We ran DFT (PBE) on ordered Mg₀.₅Zn₀.₅O in R3m (+2.4% strain along [112̄0], no Poisson relaxation) and found that its energy relative to the unstrained cell is 4.152 meV/atom and its uniaxial stress, positive in tension is 4.694 GPa. We ran DFT (PBEsol) on Na₂Fe₃P₂Cl₂ in C2/c and found that its density of states within about 0.4 eV of the Fermi level is 0.683 states/eV per atom, its spin polarisation near the Fermi level is -67.93 % and its largest spin moment on one atom is 2.081 μB. We ran PET-OMat-S (machine-learned potential) on cobalt ferrite in Fd3̄m ((001) biaxial strain, ε∥ = -3%, ε⊥ = 0) and found that its energy relative to the unstrained cell is 22.31 meV/atom and its mean in-plane stress, positive in tension is -11.00 GPa. We ran DFT (r2SCAN) on ordered Cd₀.₇₅Hg₀.₂₅S in P3m1 (under uniaxial strain of +2% in the [112̄0] direction) and found that its volume is 25.8 Å³/atom. In experiments on KTa0.5Nb0.5O3 (alloy), the refractive index is 2.275 (film, at 488 nm). We ran DFT (PBEsol) on ordered KTa₀.₅Nb₀.₅O₃ in Amm2 ((001) in-plane biaxial strain of +1.5%) and found that its lowest optical phonon at the zone centre (negative if imaginary) is -225.2 cm⁻¹, its mean electronic relative permittivity is 6.034 and its long-wavelength refractive index (mean over directions) is 2.457. We ran DFT (PBEsol) on the palladium nickel germanide PdNiGe₂ in Pmn2₁ ((001) in-plane biaxial strain of -0.75%) and found that its calculated band gap is 0.00 eV. When ordered W₀.₇₅Mo₀.₂₅SSe in Cm is calculated with GFN1-xTB (tight binding), the calculated smallest direct gap is 1.575 eV. We ran DFT (PBE) on ordered AlP₀.₅As₀.₅ in R3m and found that its elastic constant C13 is 37.30 GPa, its elastic constant C33 is 149.3 GPa, its elastic constant C44 is 38.25 GPa, its Poisson's ratio (Hill average) is 0.257, its Vickers hardness (empirical estimate) is 6.543 GPa and its longitudinal speed of sound in a polycrystal is 6.648 km/s. When the tungsten iron carbide W₃Fe₂C in P4₁32 is calculated with DFT (PBE), the lattice constant a is 6.749 Å. When CoNiGeSi in P2₁ (under uniaxial strain of +3.6% in the [010] direction) is calculated with DFT (PBE), the volume is 12.1 Å³/atom. When titanium in Fm3̄m is calculated with MACE-MPA-0 (machine-learned potential), the elastic constant C11 is 122.5 GPa, the elastic constant C12 is 128.2 GPa and the elastic constant C44 is 68.64 GPa. We ran DFT (PBE) on the beryllium germanide Be₂Ge in Fm3̄m ((110) in-plane biaxial strain of +0.75%) and found that its density of states within about 0.2 eV of the Fermi level is 0.098 states/eV per atom, its energy relative to the unstrained cell is 0.848 meV/atom and its mean in-plane stress, positive in tension is 1.487 GPa. We ran optB86b-vdW on hexagonal-diamond Ge in P63/mmc (+2.4% biaxial strain in the (10-10) plane) (remark: doubtful: it includes the strain energy of another functional's geometry) and found that its energy relative to the unstrained cell is 5.371 meV/atom. We ran DFT (PBE) on YFe3 in R-3m (-0.8% biaxial strain in the (0001) plane) and found that its strain normal to the (0001) plane is 0.523 %. We ran DFT (PBEsol) on IrCuSbAs in P3m1 and found that its density is 10.49 g/cm³, its mean distance to the nearest neighbour is 2.559 Å, its lattice constant a is 3.989 Å, its lattice constant c is 5.197 Å and its mean distance from the Ir site to its 8 nearest neighbours is 2.602 Å. We ran DFT (PBEsol) on CoCu in Cmmm and found that its lattice constant a is 2.606 Å, its lattice constant b is 4.052 Å, its lattice constant c is 4.187 Å, its density is 9.199 g/cm³ and its mean distance to the nearest neighbour is 2.409 Å. We ran DFT (PBE) on Mg2ZnS3 in P3m1 and found that its lowest optical phonon at the zone centre (negative if imaginary) is 66.33 cm⁻¹. When AgCo2AlO4 in C2/m is calculated with DFT (PBEsol), the volume is 10.4 Å³/atom. We ran MACE-MPA-0 (machine-learned potential) on the Rh-Ru-Zn compound RhRuZn₂ in Fm3̄m and found that its lowest optical phonon at the zone centre (negative if imaginary) is 111.3 cm⁻¹. When the calcium gold gallium oxide Ca₂AuGaO₄ in P4/mmm is calculated with WC, the density of states within about 0.2 eV of the Fermi level is 0.147 states/eV per atom. When ordered Ge₂.₅Si₀.₅N₄ in R3̄m is calculated with DFT (PBEsol), the calculated smallest direct gap is 2.127 eV. We ran DFT (PBE) on Ga₂AlAs₂P in I4̄m2 (remark: doubtful) and found that its mean electronic relative permittivity is 11.60 and its long-wavelength refractive index (mean over directions) is 3.406. We ran PBE+D3(BJ) on ordered Sn₁.₅Ge₀.₅C in Imm2 (remark: doubtful: it includes the strain energy of another functional's geometry) and found that its formation energy is 0.63 eV/atom. When the Pr-Pt-In compound PrPt₄In in F4̄3m ((001) in-plane biaxial strain of +0.5%) is calculated with DFT (PBEsol), the density of states within about 0.2 eV of the Fermi level is 1.724 states/eV per atom, the spin polarisation near the Fermi level is 71.76 %, the largest spin moment on one atom is 1.831 μB, the energy relative to the unstrained cell is 0.630 meV/atom and the mean in-plane stress, positive in tension is 1.126 GPa. When CoPt (P4/mmm) is measured, the ordered moment is 1.7 μB (powder, for Co, neutron diffraction). We ran DFT (PBE) on L11 CoPt in R3̄m and found that its density of states within about 0.2 eV of the Fermi level is 1.074 states/eV per atom, its mean Fermi velocity is 3.873 10⁵ m/s, its spin polarisation near the Fermi level is -65.16 %, its largest spin moment on one atom is 1.922 μB and its energy relative to the CsCl type structure is -123.6 meV/atom. We ran DFT (r2SCAN) on TiV3O8 in Cm (-2.4% biaxial strain in the (001) plane) and found that its longest distance from V to its first shell of neighbours is 2.072 Å and its strain normal to the (001) plane is 2.700 %. We ran DFT (PBEsol) on the Gd-Fe-Al compound GdFe₄Al₈ in I4/mmm ((001) in-plane biaxial strain of -0.8%) and found that its density of states within about 0.4 eV of the Fermi level is 0.585 states/eV per atom, its spin polarisation near the Fermi level is -27.06 %, its largest spin moment on one atom is 6.905 μB, its energy relative to the unstrained cell is 1.864 meV/atom and its mean in-plane stress, positive in tension is -2.549 GPa. We ran DFT-LDA on aluminum tantalate in Cmc2₁ (under uniaxial strain of +3% in the [001] direction) (remark: doubtful) and found that its hole mass (harmonic mean over directions) is 1.278 m_e. When Sr2ZrSnO6 in P4/mbm is calculated with DFT (PBEsol), the calculated smallest direct gap is 2.989 eV. We ran DFT-LDA on Ga2SeS in P-6m2 (-1.5% biaxial strain in the (0001) plane) and found that its lowest optical phonon at the zone centre (negative if imaginary) is 23.39 cm⁻¹. We ran DFT (PBE) on PbTaAsO₆ in P312 and found that its volume is 14.2 Å³/atom. When the Au-Al-Sn compound Au₂AlSn in P6̄m2 is calculated with PET-OMat-S (machine-learned potential), the volume is 21.3 Å³/atom.